Calculated properties

According to PBEsol, the (100) face of B27 titanium monosilicide (12.9 Å thick film) has a work function of 3.0 eV.

At the r²SCAN level, the (001) face of rock-salt silver chloride (10.9 Å thick film) shows an electron affinity of 4.1 eV. Measurements on AgCl (Fm-3m) find an electron affinity of 3 eV.

At the SCAN level, a neutral Ti-on-Nb antisite in TiNbCo4 (F-43m) (24-atom cell) shows a density of states within about 0.4 eV of the Fermi level of 1.287 states/eV per atom.

According to LDA, rhombohedral germanium telluride has an elastic constant C44 of 43.14 GPa, a Poisson's ratio (Hill average) of 0.189, a longitudinal speed of sound in a polycrystal of 3.760 km/s, a transverse speed of sound in a polycrystal of 2.329 km/s and an elastic Debye temperature of 257.9 K. Experimentally, it has a Poisson's ratio of 0.27 (resonant ultrasound spectroscopy at room temperature), a longitudinal speed of sound of 3.3 km/s (polycrystal, resonant ultrasound spectroscopy), a transverse speed of sound of 1.959 km/s (rhombohedral, ceramic, 300 K, ultrasonic flaw detector) and a Debye temperature of 205 K (trigonal, distorted NaCl, calorimetric, three-dimensional Debye fit, 50 K to room temperature).